Computed values

HfNb3S8 (Cmmm) by GGA-PBEsol -> volume per atom 20 Å3/atom
SnGeSi (Pmm2), ε_[001] = +0.75%, uniaxial by r²SCAN -> average DOS within approximately ±0.4 eV of the Fermi level 0.073 states/eV per atom, E_strain 0.353 meV per atom, σ_uniaxial (tensile > 0) 0.638 GPa
Pt₂Ni₆GeSi₇ (Pm), P = 5 GPa by r²SCAN -> calculated bandgap 0.0 eV
In3Na5O4 (Pm) by GGA-PBEsol (remark: doubtful: the gap is so narrow that the bands may be inverted) -> directionally averaged hole effective mass (harmonic mean) 0.534 mₑ
HfNiSi₂ (Pmm2) by GGA-PBEsol -> calculated density 8.415 g cm⁻³, nearest-neighbor distance averaged over all atoms 2.432 Å, a-axis length 3.729 Å, lattice parameter b 12.75 Å, c 4.871 Å, average first-shell bond length around the Ni site 2.614 Å
MgHfO₃ (C2/m) by GGA-PBE -> bulk modulus 96 GPa
TmNi₂Si₂ (I4/mmm) by SCAN -> maximum site-projected spin moment 1.769 μ_B
ScRh₆C₂S₂ (Pm), (100) in-plane biaxial strain of +3% by GGA-PBE -> volume per atom 14 Å3/atom
CoNiSb₆ (C2/m), (001) in-plane biaxial strain of -2% by PET-OMat-S (machine-learned potential) -> E_strain 9.611 meV per atom, half-trace of the in-plane stress tensor (compression negative) -3.267 GPa
GaAl₃N₄ (P1), Cm ordering, 42% unlike pairs by PET-MAD-S 1.6 (machine-learned potential) -> total-energy difference E − E(ordered Pm) 0.178 meV per atom
KLaHfTiO₆ (F4̄3m), P = 2 GPa by PET-OMAD-S (machine-learned potential) -> volume per atom 13 Å3/atom
Pt (Fm3̄m) by PET-MAD-S 1.6 (machine-learned potential) -> volume per atom 15 Å3/atom [lab value: volume = 15.08 Å³/atom (diffraction)]
Cd8Se3Te5 (Pm), -1.2% uniaxial strain along [010] by bond-order (force field) -> volume per atom 31 Å3/atom
Eu₂YCo₁₃C₂ (P6/mmm) by PBE+U -> maximum site-projected spin moment 6.690 μ_B
TiWO5 (I4mm) by GGA-PBEsol (remark: doubtful) -> electron effective mass m* 0.37 mₑ
Ti3NbCo12 (Cmmm) by PET-OMat-S (machine-learned potential) -> volume per atom 12 Å3/atom
B3Al2Sb5 (C2) by GGA-PBE -> electron effective mass m* 0.31 mₑ
1T-SnSe2 (P-3m1), +1.2% biaxial strain in the (0001) plane by PBE0 -> calculated bandgap 1.5 eV [lab value: unstrained SnSe2 (CdI2 type, P-3m1): band gap = 0.97 eV (single crystal, 300 K, indirect, forbidden transitions, optical absorption edge)]
SrVBi₂ (I4/mmm), (001) in-plane biaxial strain of -1% by revPBE -> total magnetic moment per atom 0.7 μB/atom
Au2GaAl3 (Pmmm), at 3 GPa by GGA-PBEsol (remark: doubtful: it relaxed to a cell whose proportions differ from the given one's by over 8%) -> volume per atom 18 Å3/atom
ZrTiO4 (Pmn21), -2% biaxial strain in the (001) plane by GGA-PBEsol -> directionally averaged hole effective mass (harmonic mean) 3.563 mₑ, E_strain 1.722 meV per atom, half-trace of the in-plane stress tensor (compression negative) -0.624 GPa
AgCuAl (P3m1), ε_[0001] = -2.4%, uniaxial by PET-OMAD-S (machine-learned potential) -> E_strain 4.753 meV per atom, σ_uniaxial (tensile > 0) -4.436 GPa
Co7Pd3 (P3m1), +1% uniaxial strain along [1-100], other dimensions held by GGA-PBE -> nearest-neighbor distance averaged over all atoms 2.510 Å, shortest Co–neighbor distance in the first coordination shell 2.427 Å, largest Co–ligand distance in the first coordination shell 2.677 Å
CaSnTi2O6 (P4/mmm) by GGA-PBE (remark: without LO-TO splitting) -> highest phonon wavenumber at q = 0 (without LO–TO splitting) 737 cm^-1
PdPtS2 (P-3m1) by r²SCAN -> average DOS within approximately ±0.2 eV of the Fermi level 0.377 states/eV per atom, mean carrier speed at the Fermi energy 3.718 10⁵ m/s
HfTi₄N₅ (I4/m), -4.5% biaxial (100) strain at constant perpendicular cell length by WC -> average DOS within approximately ±0.2 eV of the Fermi level 0.392 states/eV per atom
Y₂O₂Te (I4/mmm) by MACE-MPA-0 (machine-learned potential) -> ΔE_f -3.0 eV atom⁻¹
EuHfO₂Cl₂ (P4mm) by MACE-MPA-0 (machine-learned potential) (remark: without LO-TO splitting) -> highest phonon wavenumber at q = 0 (without LO–TO splitting) 534 cm^-1
AlBN₂ (P6̄m2), P = 4 GPa by GW (G0W0@LDA) -> calculated bandgap 3.4 eV
K₄SnS₄ (P4̄3m) by SevenNet-0 (machine-learned potential) -> volume per atom 32 Å3/atom
Cd₂SeTe (P3m1), (0001) in-plane biaxial strain of +1.5% by HSE06@PBE -> calculated direct band gap 0.868 eV
Sn₂Ge₂Se₅S₃, isolated sheet, isotropic in-plane strain of +1.2% by GGA-PBEsol -> nearest-neighbor distance averaged over all atoms 2.521 Å, thickness t measured between outermost atomic centres 3.092 Å, shortest S–neighbor distance in the first coordination shell 2.436 Å, largest S–ligand distance in the first coordination shell 2.591 Å